Simulation summary

Crystal	Symmetry	experiment	Theory	Result
ScFe2CoC	P4/mmm	-	DFT-r2SCAN	local magnetic moment on Sc -0.10 μB; local magnetic moment on Co 1.44 μB
La6SnS4	Cmcm	-	r2SCAN+rVV10	local magnetic moment on Sn -0.03 μB
Nb6Cr5Fe	Immm	-	DFT-r2SCAN	local magnetic moment on Fe -0.84 μB
La4CoO8	Cmmm	-	r2SCAN+U	local magnetic moment on Co 0.94 μB
Mn2Co2IrPdAl2	P-4m2	-	DFT-r2SCAN	local magnetic moment on Mn 3.46 μB; local magnetic moment on Ir 0.11 μB; local magnetic moment on Pd 0.23 μB; local magnetic moment on Al -0.09 μB
CaY2Mg9	R-3m	-	DFT-r2SCAN	local magnetic moment on Y 0.20 μB
TlNiAu2O6	C2/c	-	r2SCAN+U	local magnetic moment on Ni 1.14 μB
Ni2Rh3Pt3	Pmmm	-	DFT-r2SCAN	local magnetic moment on Ni 1.02 μB
Na2TlUCl6	R3	-	r2SCAN+U	local magnetic moment on U 2.72 μB
VFe2	I4/mmm	-	DFT-r2SCAN	local magnetic moment on V -1.38 μB; local magnetic moment on Fe 2.64 μB
CsLiPuBr5	C2/c	-	r2SCAN+U	local magnetic moment on Pu 4.81 μB
Cm(BF4)3	P6_3/m	-	DFT-r2SCAN	site-projected magnetic moment of curium 6.53 μB
thiospinel MnCr2S4	-	ordered moment 3 μB (powder, for Cr, 4.2 K, neutron diffraction)	DFT-r2SCAN	local magnetic moment on Cr 2.79 μB; local magnetic moment on S -0.06 μB
ZnSc4N3	P6_3/mmc	-	DFT-r2SCAN	local magnetic moment on Zn 0.04 μB
Ti2NiZn3	P6/mmm	-	DFT-r2SCAN	local magnetic moment on Ni 0.25 μB
C12H8FeMoN2O4	P2_1/m	-	r2SCAN+rVV10	local magnetic moment on Fe 3.42 μB
ZrWO4	I4_1/amd	-	r2SCAN+U	local magnetic moment on W 1.13 μB
C5H10Cl3MoO2	P-1	-	r2SCAN+rVV10	local magnetic moment on Mo 0.36 μB
Fr2MoBr6	Fm-3m	-	r2SCAN+U+rVV10	local magnetic moment on Mo 1.62 μB
KAgUS3	P2_1/m	-	r2SCAN+rVV10	local magnetic moment on U 1.91 μB
LaY3	Cmcm	-	DFT-r2SCAN	local magnetic moment on La 0.22 μB
FeNi2Zn	Cmmm	-	DFT-r2SCAN	local magnetic moment on Fe 3.11 μB; local magnetic moment on Ni 0.62 μB; local magnetic moment on Zn -0.03 μB
Ti3TeCl7	P3m1	-	r2SCAN+U+rVV10	local magnetic moment on Ti 0.85 μB; local magnetic moment on Te -0.07 μB
KNaCmF6	P-3	-	DFT-r2SCAN	site-projected magnetic moment of curium 5.63 μB